When an Y substitutional on Hf (site 2 of 3) in Hf3S7SeZr (P1) (1/6 substitution) is calculated with PBE+D3(BJ), the lattice constant a is 3.666 angstrom, the lattice constant b is 6.349 angstrom, the length of lattice vector c is 12.01 angstrom, the mean dopant-site bond length (CN = 6) is 2.667 angstrom and the per-atom volume change ΔV/V_0 is 0.717 %. When Hf2VC3 (C2/m) is calculated with PBE, the lattice constant a is 13.88 angstrom, the lattice constant b is 3.191 angstrom, the length of lattice vector c is 6.377 angstrom, the density is 10.72 g/cm³, the average nearest-neighbor distance is 2.197 angstrom and the ∠(a, c) of the conventional cell is 103.3 degrees. We ran PBE on rhodium aluminide (R-3m) and found that its lattice constant a is 4.242 angstrom, its length of lattice vector c is 5.201 angstrom, its density is 7.982 g/cm³, its average nearest-neighbor distance is 2.598 angstrom and its average nearest-neighbor distance around Rh (CN = 8) is 2.599 angstrom. In the lab, RhAl (Pm-3m) shows a density of 8.1 g/cm³ (X-ray). When a Bi substitutional on Te in PtSTe (P3m1) (1/9 substitution) is calculated with PBE+D3(BJ), the lattice constant a is 3.842 angstrom, the length of lattice vector c is 4.765 angstrom, the mean dopant-site bond length (CN = 3) is 2.744 angstrom and the per-atom volume change ΔV/V_0 is 0.901 %. When a Se substitutional on As (site 3 of 3) in AsGaInP (Cm) (11.1% Se substitution) is calculated with PBEsol, the lattice constant a is 13.53 angstrom, the lattice constant b is 4.079 angstrom, the length of lattice vector c is 11.60 angstrom, the mean dopant-site bond length (CN = 4) is 2.669 angstrom and the per-atom volume change ΔV/V_0 is 0.859 %. When an Ag substitutional on Pb in clausthalite (lead monoselenide) (25% Ag substitution) is calculated with PBE, the lattice constant a is 6.057 angstrom, the mean dopant-site bond length (CN = 6) is 3.028 angstrom and the per-atom volume change ΔV/V_0 is -7.592 %. We ran PBE+D3(BJ) on MoS2Se2V (P-6m2) and found that its lattice constant a is 3.215 angstrom and its length of lattice vector c is 12.02 angstrom. We ran rev-vdW-DF2 on 2H-WS2 (P63/mmc) and found that its lattice constant a is 3.170 angstrom, its length of lattice vector c is 12.40 angstrom, its density is 7.631 g/cm³, its average nearest-neighbor distance is 2.416 angstrom and its mean layer spacing is 6.200 angstrom. In the lab, it shows a = 3.153, c = 12.323 Å (2H, X-ray diffraction) and a density of 7.4 g/cm³. When an isolated sheet of SSeSn is calculated with LDA, the lattice constant a is 3.690 angstrom and the z_max − z_min of the atomic positions is 3.042 angstrom. We ran rev-vdW-DF2 on Te substituting for Se (site 1 of 3) in WMoSSe3 (P3m1) (1 in 12) and found that its lattice constant a is 3.282 angstrom, its length of lattice vector c is 12.99 angstrom, its mean dopant-site bond length (CN = 3) is 2.714 angstrom and its per-atom volume change ΔV/V_0 is 1.631 %. When La3O6Y (Pm) is calculated with PBEsol, the lattice constant a is 5.966 angstrom, the lattice constant b is 3.852 angstrom, the length of lattice vector c is 6.653 angstrom and the ∠(a, c) of the conventional cell is 90.17 degrees. We ran PBEsol on Ti (Fm-3m) and found that its lattice constant a is 4.057 angstrom, its density is 4.763 g/cm³, its average nearest-neighbor distance is 2.868 angstrom and its min. internuclear distance is 2.868 angstrom. Experimentally, Ti (fcc, Fm-3m) has a = 4.116 Å (film, nanostructure, nanocrystalline, ECR plasma sputtered on NaCl, X-ray and electron diffraction). Experimentally, Ti (α, hexagonal, P63/mmc) has a density of 4.5 g/cm³. We ran PBE on a Cr substitutional on Ru (site 1 of 3) in IrO8Ru3 (Pmmm) (1/6 substitution) and found that its lattice constant a is 3.119 angstrom, its lattice constant b is 6.390 angstrom, its length of lattice vector c is 6.394 angstrom, its mean dopant-site bond length (CN = 6) is 1.954 angstrom and its per-atom volume change ΔV/V_0 is -0.998 %. When BaGa8Sr (C2/m) is calculated with PBE, the lattice constant a is 11.75 angstrom, the lattice constant b is 4.638 angstrom, the length of lattice vector c is 9.030 angstrom, the density is 5.719 g/cm³, the average nearest-neighbor distance is 2.800 angstrom and the ∠(a, c) of the conventional cell is 112.5 degrees. We ran PBEsol on a Mn substitutional on Ag in silver metaantimonate (Fd-3m) (1/8 substitution) and found that its lattice constant a is 10.29 angstrom, its mean dopant-site bond length (CN = 6) is 2.394 angstrom and its per-atom volume change ΔV/V_0 is -0.111 %. We ran PBEsol on a Zn substitutional on In in a sheet of GaInSSe (1/9 substitution) and found that its lattice constant a is 3.730 angstrom, its z_max − z_min of the atomic positions is 5.074 angstrom, its mean dopant-site bond length (CN = 4) is 2.448 angstrom and its areal strain based on area per atom is -2.414 %. When Mo4FeCoB4 (P4/m) is calculated with PBE, the lattice constant a is 5.723 angstrom and the length of lattice vector c is 3.183 angstrom. We ran r2SCAN on As3Ga5P2 (Cm) and found that its lattice constant a is 6.830 angstrom, its lattice constant b is 19.74 angstrom and its length of lattice vector c is 3.946 angstrom. When a N substitutional on O (3-fold site) in gamma-HMnO2 (1/16 substitution) is calculated with r2SCAN, the lattice constant a is 5.279 angstrom, the lattice constant b is 5.180 angstrom, the length of lattice vector c is 5.318 angstrom, the average distance from the impurity site to its closest neighbour is 1.034 angstrom and the per-atom volume change ΔV/V_0 is -1.949 %. When an Ag substitutional on Cd in zinc-blende cadmium(II) telluride (F-43m) (1/16 substitution) is calculated with PBE, the lattice constant a is 6.577 angstrom, the mean dopant-site bond length (CN = 4) is 2.787 angstrom and the per-atom volume change ΔV/V_0 is -0.835 %. When a P substitutional on As in AsB2Sb (R3m) (1/16 substitution) is calculated with PBEsol, the lattice constant a is 3.540 angstrom, the length of lattice vector c is 17.38 angstrom, the mean dopant-site bond length (CN = 4) is 2.032 angstrom and the per-atom volume change ΔV/V_0 is -0.463 %. We ran PBE on a Li substitutional on Ni (site 2 of 5) in IrNi5Pd2Si8 (Pm) (10% Li substitution) and found that its lattice constant a is 5.323 angstrom, its lattice constant b is 3.401 angstrom, its length of lattice vector c is 11.81 angstrom, its mean dopant-site bond length (CN = 10) is 2.572 angstrom and its per-atom volume change ΔV/V_0 is 0.637 %. We ran PBEsol on C2HfSi (R3m) and found that its lattice constant a is 3.281 angstrom and its length of lattice vector c is 16.68 angstrom. We ran r2SCAN on an O substitutional on N (site 2 of 2) in N3NbTa5 (Cm) (1/9 substitution) and found that its lattice constant a is 5.278 angstrom, its lattice constant b is 9.175 angstrom, its length of lattice vector c is 4.956 angstrom, its mean dopant-site bond length (CN = 6) is 2.169 angstrom and its per-atom volume change ΔV/V_0 is 0.179 %.